DFT results

Compound; Space group; Case; observed; Theory; Remark; Aggregate compressional wave velocity V_P [km s⁻¹]; S-wave velocity of the polycrystalline material [km s⁻¹]; Debye temperature from elastic wave velocities [K]
TiFeCoAl; F4̄3m; -; -; MACE-MPA-0 (machine-learned potential); -; 7.284; 4.177; 598.5
Ta₆InBi; Pm3̄; -; -; PET-MAD-S 1.6 (machine-learned potential); doubtful: the cell is unstable against strain in DFT; 4.000; 2.060; 258.2
Ga₂Sn₄BiAs; P1; -; -; r²SCAN; -; 3.594; 1.996; 209.8
ScIrCoSn; F4̄3m; -; -; PET-OMat-S (machine-learned potential); -; 4.746; 2.482; 326.4
ZrFePd₂; I4/mmm; -; -; GGA-PBEsol; -; 5.247; 2.687; 362.1
Mo₃Zn; Pm3̄n; -; -; PET-OMat-S (machine-learned potential); -; 5.164; 2.015; 274.7
TaHfW2; Fm-3m; -; -; PET-MAD-S 1.6 (machine-learned potential); -; 3.809; 1.706; 220.5
NbCo6Al5; Cmmm; -; -; GGA-PBEsol; -; 6.829; 3.687; 538.1
Ni; -; -; longitudinal speed of sound 5.6 km/s (298 K), transverse speed of sound 3 km/s (isotropic), Debye temperature 450 K (low-temperature value); EAM (force field); -; 5.730; 3.092; 463.4
Nb₆AlIn; Pm3̄; -; -; PET-MAD-S 1.6 (machine-learned potential); -; 4.930; 2.382; 303.1
MoPt₃; Pmmm; -; -; HSE; -; 5.042; 2.701; 364.3
IrGe; F-43m; -; IrGe (orthorhombic MnP-type, Pnma): Debye temperature 158 K (ceramic, calorimetric, low-temperature specific heat fit below 6 K); GGA-PBEsol; -; 3.743; 0.935; 116.3
MnNi₂Li; Fm3̄m; constrained to the MnPd₂Li lattice; -; MACE-MPA-0 (machine-learned potential); -; 3.662; 2.172; 294.6
V₁₂PbAs₃; Fm3̄; -; -; PET-MAD-S 1.6 (machine-learned potential); -; 6.357; 3.563; 494.4
Al; Fm-3m; -; longitudinal speed of sound 6.374 km/s (293 K), transverse speed of sound 3040 m/s (298 K, rolled), Debye temperature 398 K (fcc); PET-OMat-S (machine-learned potential); -; 6.408; 3.140; 413.1
VSi; P213; -; -; PET-OMAD-S (machine-learned potential); -; 7.254; 3.622; 515.2
TaRh; R3̄m; -; -; GGA-PBEsol; -; 4.639; 2.073; 278.9
RuIr7; Fm-3m; -; -; GFN1-xTB (tight binding); -; 4.298; 2.442; 327.4
Cr₃Hf₂Ta₃C₈; P2/m; -; -; GGA-PBEsol; -; 6.811; 4.066; 615.6
CaPtSn; P2₁3; -; -; PET-OMat-S (machine-learned potential); -; 2.983; 1.444; 162.0
C15 LaNi₂; Fd3̄m; -; -; MACE-MPA-0 (machine-learned potential); -; 4.031; 1.828; 240.8
PbO; Fm3̄m; constrained to the BaO lattice; -; GGA-PBEsol; -; 2.715; 1.552; 186.3
NiAl2; Fm-3m; on the lattice of PdAl2; -; PET-OMat-S (machine-learned potential); -; 5.600; 3.296; 419.0
Cu₇Pb; Fm3̄m; -; -; GFN1-xTB (tight binding); -; 3.366; 1.473; 198.4
MgErCu2; Fm-3m; -; -; PET-OMat-S (machine-learned potential); not the ground state; 3.662; 1.716; 220.1
La3RuPb; Pm-3m; on the lattice of La3RuSn; -; PET-OMAD-S (machine-learned potential); -; 3.114; 1.434; 152.4
Ta₂RuCo₃Ni₂; Cmmm; -; -; GGA-PBEsol; -; 5.823; 3.203; 461.8
MnGa₂BiO₈; Cmmm; -; -; GGA-PBEsol; -; 6.563; 3.439; 520.9
CsCl-type CoSi; Pm3̄m; -; CoSi (phase not stated): Debye temperature 625 K (from elastic constants, calculated from measured elastic constants); r²SCAN; doubtful: the cell is unstable against strain in DFT; 6.973; 3.541; 538.8
WCo7; Fm-3m; -; -; PET-OMat-S (machine-learned potential); -; 5.458; 3.086; 455.2
MnFePtNi₅; Amm2; constrained to the MnFeCoNi₅ lattice; -; r²SCAN; -; 6.214; 3.306; 493.8
InGa₂Al₂P₅; C222; -; -; SevenNet-l3i5 (machine-learned potential); -; 5.902; 3.301; 391.2